Simulation summary

Compound	Space group	System	Theory	Remark	Result	lab value
MgZnO2	Cm	(010)-oriented surface, 8.2 Å film	DFT-LDA	-	ionization energy 5.9 eV	-
vacancy-ordered double perovskite Cs2PbCl6	Fm-3m	(110) surface, 11.5 Å film	DFT (PBE)	-	electron affinity 5.8 eV	-
Lu2Pd2In	P4/mbm	(100)-oriented surface, 7.6 Å film	DFT (PBEsol)	doubtful: the k-mesh, or the interpolation on it, may be too coarse	density of states within about 0.2 eV of the Fermi level 0.614 states/eV per atom	-
Pb6S5Se	P-3m1	(10-10)-oriented surface, 3.7 Å film	DFT (PBE)	-	ionization energy 4.5 eV	-
Sb2S3	C2/m	-	PBE+D3(BJ)	-	lattice constant a 14.04 Å; lattice constant b 3.799 Å; lattice constant c 9.008 Å; density 4.718 g/cm³; mean distance to the nearest neighbour 2.513 Å; β of the conventional cell 95.64 °	Sb2S3 (orthorhombic, Pnma): density 4.64 g/cm³
In2GaAlO6	Cm	-	DFT (PBE)	-	mean electron effective mass 0.20 m_e	-
Ti	Fm-3m	neutral Ti vacancy, 27-atom cell, from the pure elements	revPBE	doubtful: it includes the strain energy of another functional's geometry	formation energy 1.9 eV	Ti (P63/mmc): vacancy formation energy 1.27 eV
TaNb3P4	P1	W_Nb center (site 1 of 3), 1 in 9	DFT (PBE)	-	lattice constant a 3.341 Å; lattice constant b 6.155 Å; lattice constant c 6.661 Å; mean distance from the doped site to its 6 nearest neighbours 2.512 Å; change in volume per atom -0.920 %	-
monoclinic ZrO2	P21/c	(010)-oriented surface, 10.4 Å film	HSE06@PBE	-	ionization energy 4.7 eV	-
CrB4	Pnnm	S substituting for B (4-fold site), 6.25% S	DFT-LDA	-	density of states within about 0.4 eV of the Fermi level 0.253 states/eV per atom	-
W2MoSi6	C222	(001)-oriented surface, 13.2 Å film	DFT (PBEsol)	-	mean distance to the nearest neighbour 2.496 Å; distance between the film's outermost nuclei 11.08 Å; shortest distance between two atoms 2.429 Å	-
MoSTe	P-3m1	2D slab, 2 layers	PBE+D3(BJ)	-	ionization energy 5.9 eV	-
In2Ga3As5	R3m	(11-20)-oriented surface, 6.2 Å film	MACE-MPA-0 (machine-learned potential)	-	surface energy 0.5 J/m2	-
In4Al2B2SbAs7	Amm2	-	r2SCAN meta-GGA	-	hole mass (harmonic mean over directions) 0.123 m_e; energy of mixing from In2AlBSb4 and In2AlBAs4 in the Pmm2 structure -8.646 meV/atom	-
In5As4Sb	I-4m2	-	MACE-MPA-0 (machine-learned potential)	-	volume 31 Å³/atom	-
BiTeCl	P63mc	neutral V_Cl center, under +1.6% of biaxial strain in the (0001) plane (on the ordered crystal's own axes), 24-atom cell	r2SCAN+D4	doubtful: the moment doesn't fit the electron count, so bands are partly filled on this k-mesh	net spin moment of the cell 0.778 μB; largest spin moment on one atom 0.200 μB	-
CoNiCu	I4mm	(110)-oriented surface, 5.3 Å film	r2SCAN meta-GGA	-	net magnetic moment 0.9 μB/atom	-
HfVS4	C2/m	-	optB88-vdW	-	calculated band gap 0.0 eV	-
GePb2	I-4m2	neutral V_Pb center (next to 4 Ge), 30-atom cell	optB88-vdW	-	density of states within about 0.4 eV of the Fermi level 0.460 states/eV per atom	-
L12 Fe3Pd	Pm-3m	-	DFT (PBE)	-	lattice constant a 3.728 Å	a = 3.818 Å (diffraction)
Sc3InAl2N6	C2	neutral V_Al center (site 2 of 2), 36-atom cell	r2SCAN meta-GGA	doubtful: the moment doesn't fit the electron count, so bands are partly filled on this k-mesh	net spin moment of the cell 2.714 μB; largest spin moment on one atom 0.289 μB	-
InGaSSe	P-3m1	sheet, 2 layers	PBE+D3	-	ionization energy 5.8 eV	-
rutile MgF2	P42/mnm	(100)-oriented surface, 11.6 Å film	DFT (PBEsol)	-	mean distance to the nearest neighbour 1.957 Å; distance between the film's outermost nuclei 11.25 Å; shortest distance between two atoms 1.904 Å	-
CdHg2Zn2Te5	Cm	(010)-oriented surface, 6.6 Å film	DFT (PBE)	-	ionization energy 4.9 eV	-